DFT results

HgZn3O4 (No. 15) by r2SCAN+rVV10 → ΔEf -1.3 eV per atom
LaRhH5 (No. 71) by r2SCAN+rVV10 → ΔEf -0.6 eV per atom
Tl2BaMo2O8 (No. 166) by DFT-r2SCAN → ΔEf -2.2 eV per atom
Sr5Mg10Al2N12 (No. 38), NSP calculation by r2SCAN+rVV10 → ΔEf -0.9 eV per atom
Li2NiO2 (No. 164) by DFT-r2SCAN → ΔEf -1.7 eV per atom
TiAl3-type TaPd3 by DFT-r2SCAN → ΔEf -0.5 eV per atom [observed: formation enthalpy -0.3742 eV/atom (direct synthesis calorimetry at 1473 K)]
Sr3As2O2Te4 (No. 5) by r2SCAN+rVV10 → ΔEf -1.5 eV per atom
SrCu2O2 (I41/amd) by r2SCAN+rVV10 → ΔEf -1.5 eV per atom
Sc2ZrO5 (No. 63) by DFT-r2SCAN → ΔEf -3.8 eV per atom
K2NaBP2 (No. 72) by vdW-DF3-opt2 → ΔEf -0.3 eV per atom
Nb2SnSb3 (No. 42) by r2SCAN+rVV10 → ΔEf -0.3 eV per atom
YGaTeO6 (P312) by DFT-HSE06 → ΔEf -2.1 eV per atom
TaNS (Pmmn) by r2SCAN+rVV10 → ΔEf -1.2 eV per atom
La4PtO5 (No. 164) by DFT-r2SCAN → ΔEf -3.2 eV per atom
CsCuS2 (No. 63) by r2SCANh → ΔEf -0.7 eV per atom
NbW2Te3 (No. 11) by r2SCAN+rVV10 → ΔEf -0.1 eV per atom
RbCdSbTe3 (No. 36) by r2SCAN+rVV10 → ΔEf -0.6 eV per atom
Rb3MoN3 (Cmcm) by DFT-r2SCAN → ΔEf -0.4 eV per atom
PbGeS2 (No. 26) by r2SCAN+rVV10 → ΔEf -0.5 eV per atom
LiZrGa2 (No. 225) by DFT-PBEsol → ΔEf -0.3 eV per atom
Ruddlesden-Popper Ba2PbO4 (No. 139) by DFT-HSE06 → ΔEf -2.0 eV per atom
Sr4SnS5 (No. 44) by DFT-HSE06 → ΔEf -1.9 eV per atom
ZrNBr (Pmmn) by rev-vdW-DF2 → ΔEf -1.7 eV per atom
petedunnite (CaZnSi2O6) (No. 15) by DFT-r2SCAN → ΔEf -2.9 eV per atom
Sr2SiP4 (No. 122) by r2SCAN+rVV10 → ΔEf -0.9 eV per atom
ZrO(C4O4) (No. 6) by r2SCAN+rVV10 → ΔEf -1.4 eV per atom
BrF3 (No. 19) by r2SCAN+D4 → ΔEf -0.9 eV per atom
ScO(OH)·H2O (No. 4) by r2SCAN+D4 → ΔEf -2.1 eV per atom [observed: Sc(OH)3 (Im-3): formation enthalpy -1363.6 kJ/mol (298 K)]
AcRu2In2B (No. 123) by DFT-PBEsol → ΔEf -0.3 eV per atom
CaMgCd (Imma) by DFT-r2SCAN → ΔEf -0.3 eV per atom
Hf2Zr2B2Cl3 (R3m) by optB86b-vdW → ΔEf -1.3 eV per atom
Y(OH)2Br (No. 11) by rev-vdW-DF2 → ΔEf -2.1 eV per atom